Formula  Space group  Case  Method  Remark  Result  expt.
CoAu3In4  P-3m1, trigonal  -  HSE12s+SOC  doubtful: the run may have ended in a false, metastable or unconverged electronic or spin state  volume 21 Å³ per atom  -
MgZn7O8  Cm, monoclinic  +1.6% biaxial strain in (100), no Poisson relaxation  HSE06@PBE  -  calculated smallest direct gap 2.750 eV  -
LuGa3C3  Cc, monoclinic  -  HSE06  -  calculated smallest direct gap 1.075 eV; hole mass (harmonic mean over directions) 0.896 m_e  -
C16H6F4N2O2  P21/c, monoclinic  under 4 GPa  r²SCAN+D3(BJ)  -  volume 9 Å³ per atom  C16H6F4N2O2 (P21/c) at ambient pressure: volume 10.29 Å³/atom (100 K, diffraction)